First-principles data

Crystal; Space group; System; Functional; Remark; Result; observed
Ni2Ta; I4/mmm, tetragonal; under biaxial strain of +2.25% in the (100) plane; DFT-PBE; -; "lattice constant c 8.069 Å; density 12.29 g/cm³; mean distance to the nearest neighbour 2.608 Å; shortest distance from Ta to its first shell of neighbours 2.608 Å; longest distance from Ta to its first shell of neighbours 2.694 Å; strain normal to the (100) plane -3.068 %"; unstrained Ni2Ta (I4/mmm): a = 3.16, c = 7.95 Å (diffraction)
CdO; P4/nmm, tetragonal; -; rVV10; doubtful; lattice constant c 3.249 Å; -